First-principles data

With GGA-PBEsol, we obtain for trigonal SbGaN2 [P-3m1] (constrained to the AlGaN2 lattice) a compression modulus of 578 GPa.

Calculations on tetragonal MoMnAs [P4/nmm] with GGA-PBEsol (remark: not the ground state) yield a compression modulus of 120 GPa.

With PET-MAD-S 1.6 (machine-learned potential), we obtain for trigonal ScTiSnN [P-3m1] a compression modulus of 119 GPa.

Calculations on orthorhombic Ni2Co3Ga [Cmmm] with PET-OMat-S (machine-learned potential) yield a compression modulus of 174 GPa.

Calculations on Sc2InGaO6 [R3] with MACE-MPA-0 (machine-learned potential) yield a compression modulus of 166 GPa.

With r²SCAN, we obtain for FePt3 [R-3m] a compression modulus of 240 GPa.

With PET-OMat-S (machine-learned potential), we obtain for CaMgRh2Si2 [P-3m1] a compression modulus of 85 GPa.

With PET-MAD-S 1.6 (machine-learned potential), we obtain for cubic K2HgF6 [Fm-3m] a compression modulus of 24 GPa.

Calculations on tetragonal Co3Mn2Ru2Ni [P-4m2] with PET-OMat-S (machine-learned potential) yield a compression modulus of 122 GPa.

Calculations on orthorhombic Ga6AsSb5 [Pmm2] with PET-OMat-S (machine-learned potential) yield a compression modulus of 46 GPa.

Calculations on rhombohedral La5Sc3Sb8 [R-3m] with PET-OMAD-S+D3(BJ) (machine-learned potential) yield a compression modulus of 59 GPa.

Calculations on Hf2C [P-3m1] with r²SCAN yield a compression modulus of 148 GPa.

Calculations on cubic PtCuGaMg [F-43m] with MACE-MPA-0 (machine-learned potential) yield a compression modulus of 111 GPa.

With PET-OMAD-S (machine-learned potential), we obtain for trigonal Cd2MgSSe2 [P-3m1] a compression modulus of 68 GPa.

With PET-MAD-S 1.6 (machine-learned potential), we obtain for orthorhombic SrPbZnSb2 [Cmc2_1] a compression modulus of 35 GPa.

With GGA-PBEsol, we obtain for BeHg5Te6 [P3m1] a compression modulus of 43 GPa.

With r²SCAN, we obtain for trigonal LaHfNbO6 [P312] a compression modulus of 143 GPa.

With GGA-PBEsol, we obtain for tetragonal Sc4CAs2 [I4/mmm] (constrained to the Sc4CSb2 lattice) a compression modulus of 50 GPa.

With vdW-DF3-opt2, we obtain for GaBP2 [R3m] a compression modulus of 108 GPa.

With GGA-PBEsol, we obtain for rhombohedral PbLaPSe [R3m] a compression modulus of 55 GPa.

Calculations on trigonal CsGeBiI6 [P312] with GGA-PBEsol yield a compression modulus of 9 GPa.

Calculations on orthorhombic Co5RuAl6 [Cmmm] (constrained to the Rh5RuAl6 lattice) with r²SCAN yield a compression modulus of 114 GPa.

With DFT-LDA, we obtain for cubic AuCu [Pm-3m] a compression modulus of 183 GPa. Experimentally, AuCu (alloy, Fm-3m) has a bulk modulus of 163 GPa ((C11+2C12)/3 from measured elastic constants).

With HSE, we obtain for TiMnCoSn [F-43m] a compression modulus of 201 GPa.

Calculations on monoclinic Y2Si2S7 [C2/m] with GGA-PBEsol yield a compression modulus of 51 GPa.

Calculations on trigonal CoBi2O6 [P-31m] with r²SCAN yield a compression modulus of 130 GPa.

With DFT-LDA, we obtain for cubic Ba2NbIrO6 [Fm-3m] a compression modulus of 208 GPa.

With EAM (force field), we obtain for monoclinic Co3Ag7 [C2/m] a compression modulus of 132 GPa.

With MACE-MPA-0 (machine-learned potential), we obtain for monoclinic Cr2W5 [C2/m] a compression modulus of 335 GPa.

With DFT-LDA, we obtain for rhombohedral ordered Ba0.5Sr0.5F [R-3m] a compression modulus of 55 GPa.

With GGA-PBEsol, we obtain for trigonal Rb2NaTa3O9 [P-3m1] a compression modulus of 203 GPa.

With SevenNet-l3i5 (machine-learned potential), we obtain for hexagonal Hf4InC2Sb [P-6m2] a compression modulus of 129 GPa.